DFT results

Q: What does PET-OMAD-S (machine-learned potential) give for BiTeS (No. 12) (remark: without LO-TO splitting)?
A: The top optical phonon is 210 cm-1.

Task: estimate the GGA-PBEsol result for PbCdSe2 (No. 26).
Answer: volume 31.7 Å³/atom

Task: estimate the HSE result for NbNi2Si2 (No. 139).
Answer: volume 12.7 Å³/atom

As measured, unstrained PbSnO3 (Fd-3m) has a band gap of 2.8 eV (powder, UV-vis diffuse reflectance).
Task: estimate the HLE17 result for PbSnO3 (No. 148) (keeping the CdSnO3 lattice).
Answer: theoretical band gap 2.57 eV

Q: What does GGA-PBEsol give for Pb5SnTe6 (No. 12) (+2.25% biaxial strain parallel to (100), zero out-of-plane strain)?
A: The theoretical band gap is 0.43 eV.

Q: What does r²SCAN give for MgCdSSe (P3m1) (at 2 GPa)?
A: The volume is 24.8 Å³/atom.

Q: What does HSE give for Tl2AlH5 (No. 123)?
A: The theoretical smallest direct gap is 1.893 eV, the hole mass (harmonic mean over directions) is 0.378 m_e, the shear modulus (Hill average) is 11.83 GPa, the Young's modulus (Hill average) is 30.46 GPa, the elastic constant C11 is 46.52 GPa and the elastic constant C12 is 0.59 GPa.

Task: estimate the HSE result for Sr2SnS3Se (Ama2).
Answer: energy of formation -1.50 eV/atom

Task: estimate the HSE result for MgHgZnSSe2 (No. 9).
Answer: mean electron mass 0.16 m_e

Q: What does MACE-MPA-0 (machine-learned potential) give for Ca2LaTaO6 (No. 148)?
A: The elastic constant C44 is 55.56 GPa, the Poisson's ratio (Hill average) is 0.290, the longitudinal speed of sound in a polycrystal is 6.059 km/s, the transverse speed of sound in a polycrystal is 3.295 km/s and the elastic Debye temperature is 445.6 K.

Task: estimate the HSE result for HfTi2Ru3Al6 (No. 44).
Answer: theoretical band gap 0.71 eV

Task: estimate the DD-RSH-CAM+SOC result for monoclinic LuOF.
Answer: theoretical smallest direct gap 8.618 eV

Task: estimate the GGA-PBEsol result for BeMg3SeTeS2 (No. 8).
Answer: mean electronic relative permittivity 5.106 and long-wavelength refractive index (mean over directions) 2.260

Task: estimate the GGA-PBEsol result for BaZn2Pb3S6 (No. 12).
Answer: mean electron mass 0.21 m_e

Task: estimate the BEEF-vdW result for CaAu2AgZn2 (No. 164).
Answer: volume 20.4 Å³/atom

Q: What does HSE06+D3(BJ) give for SiGe3S8 (I-42m)?
A: The volume is 21.1 Å³/atom.

Q: What does MACE-MPA-0 (machine-learned potential) give for Nb2Al (No. 139) (remark: without LO-TO splitting)?
A: The top optical phonon is 272 cm-1.

Task: estimate the HISS result for Au3BiTe4 (No. 12).
Answer: volume 27.7 Å³/atom

Task: estimate the LDA result for WMoIrRu (No. 47).
Answer: density of states within about 0.2 eV of the Fermi level 0.755 states/eV per atom and mean Fermi velocity 6.280 10⁵ m/s

Q: What does HSE give for Co2SbAsS2 (No. 4) (uniaxially strained by +3% along [001], zero transverse strain)?
A: The theoretical band gap is 1.45 eV.

Q: What does optB88-vdW give for Nb6PtAg (No. 200)?
A: The energy of formation is -0.11 eV/atom.

Task: estimate the MS0 result for Al4P2BiSb (No. 115) (remark: doubtful).
Answer: hole mass (harmonic mean over directions) 0.302 m_e

Task: estimate the PBEsol+D3(BJ) result for MgZnCd2Te4 (No. 8).
Answer: energy of formation -0.40 eV/atom

Task: estimate the PET-OMat-S (machine-learned potential) result for Nb2NiRh3Al6 (No. 107).
Answer: transverse speed of sound in a polycrystal 3.332 km/s and elastic Debye temperature 455.1 K